First-principles data

DFT-HSE06 predicts that orthorhombic BiPd₅ in Cmme has an average volume per atom of 16.3 Å3/atom.
DFT-r2SCAN predicts that rhombohedral VNb₂Ta₂C₅ in R3m (+1.5% biaxial strain in the (0001) plane) has a cell length a of 3.179 angstrom, a lattice constant c of 37.65 angstrom, a ρ_calc of 9.957 g/cm³, an average nearest-neighbor distance ⟨dNN⟩ of 2.205 angstrom, a min. Nb–1NN distance of 2.209 angstrom and a maximum distance from Nb to its first-shell neighbors of 2.276 angstrom.
DFT (LDA) predicts that Co2AuSn in P4/mmm (-2% biaxial strain in the (100) plane) has an electronic density of states near the Fermi level (within about 0.2 eV) of 0.933 states/eV per atom, an average Fermi velocity of 2.001 10⁵ m/s, a spin polarisation in the vicinity of the Fermi level of -49.01 %, a largest on-site spin moment of 0.561 μB, a strain energy of 11.83 meV per atom and a mean biaxial stress (tension positive) of -7.009 GPa.
PET-MAD-S 1.6 (machine-learned potential) gives Ta5Ir4Pd in P4/mmm an elastic constant C44 of 91.07 GPa, a ν (Hill average) of 0.325, a polycrystalline longitudinal sound velocity of 4.282 km s⁻¹, a shear sound speed (polycrystalline) of 2.180 km s⁻¹ and a Debye temperature ΘD from the average sound velocity of 288.6 K.
DFT-HSE06 gives KBa2BiO5 in Immm a maximum distance from Bi to its first-shell neighbors of 2.136 angstrom.
DFT-PBEsol predicts that tetragonal CdPt₂Mn in P4/mmm has a net magnetization of 0.00 μ_B/atom.
PET-MAD-S 1.6 (machine-learned potential) predicts that monoclinic AlIn₆AsP₂Sb₄ in Cm has a Debye temperature ΘD from the average sound velocity of 230.9 K.
MVS predicts that tetragonal Au₃Mg₂Ba in P4/mmm (remark: doubtful) has an electronic density of states near the Fermi level (within about 0.2 eV) of 0.420 states/eV per atom.
DFT-r2SCAN gives In3Ga2P5 in I-4m2 a hole effective mass (harmonic mean over directions) of 0.196 m_0.
DFT-r2SCAN predicts that tetragonal HfZnO₃ in I4/mcm has an average volume per atom of 12.1 Å3/atom.
PET-MAD-S 1.6+D3(BJ) (machine-learned potential) predicts that triclinic C₁₆H₂₂Br₆F₂As₂Sn in P-1 has an average volume per atom of 13.7 Å3/atom.
DFT-PBEsol predicts that trigonal cadmium sulfide in P3₁21 (remark: doubtful) has an average volume per atom of 22.0 Å3/atom. As measured, CdS (F-43m) has a volume of 24.81 Å³/atom (diffraction).
DFT-HSE06 gives orthorhombic Zr₅C₄O in Immm an electronic density of states near the Fermi level (within about 0.2 eV) of 0.162 states/eV per atom.
HISS predicts that rhombohedral TiCaH₄ in R-3m (on the lattice of SrTiH4) has an incompressibility of 52 GPa.
MACE-MPA-0 (machine-learned potential) gives rhombohedral SnTaCa₂O₆ in R3 an elastic constant C44 of 34.54 GPa, a ν (Hill average) of 0.315, a polycrystalline longitudinal sound velocity of 5.171 km s⁻¹, a shear sound speed (polycrystalline) of 2.689 km s⁻¹ and a Debye temperature ΘD from the average sound velocity of 370.3 K.
AM05 gives tetragonal CoMnN₂ in I-42d an electronic density of states near the Fermi level (within about 0.2 eV) of 0.729 states/eV per atom.
SevenNet-l3i5 (machine-learned potential) predicts that monoclinic In₄AuAg₂ in C2/m (remark: doubtful: it relaxed to a cell whose proportions differ from the given one's by over 8%) has a ΔHf of -0.09 eV atom⁻¹.
GLLB-SC gives monoclinic C₄H₇BrINTe₂ in Cc (at 9 GPa) a hole effective mass (harmonic mean over directions) of 1.542 m_0.
DFT-PBEsol gives orthorhombic PbMoV₂ in Ama2 (remark: doubtful: two programs disagree under PBEsol) a RI at 589 nm of 3.807, an optical extinction coefficient at a wavelength of 589 nm of 4.059 and an optical extinction coefficient at a wavelength of 193 nm of 2.473.
optB88-vdW gives trigonal GeIn₄STe₆ in P-3m1 (remark: doubtful: it includes the strain energy of another functional's geometry) a ΔHf of -0.26 eV atom⁻¹.
rev-vdW-DF2 predicts that 1T-vanadium ditelluride (+1% uniaxial strain along [0001], other dimensions held) has a net magnetization of 0.26 μ_B/atom.
PBEsol+DMFT predicts that monoclinic Ni₃Pt₄Co₃Mn₂ in P2/m (+4.5% biaxial strain in the (001) plane) has a max. long-lived d moment (PM state) of 3.670 μB and a largest instantaneous d-shell magnetic moment of 3.802 μB.
LAK gives hexagonal PbZr₂P in P6₃/mmc a calculated energy gap of 0.00 eV.
DFT-PBEsol predicts that orthorhombic RhHfP in Pnma (+3% biaxial strain in the (001) plane, other dimensions held) has a strain energy of 38.82 meV per atom and a mean biaxial stress (tension positive) of 13.09 GPa.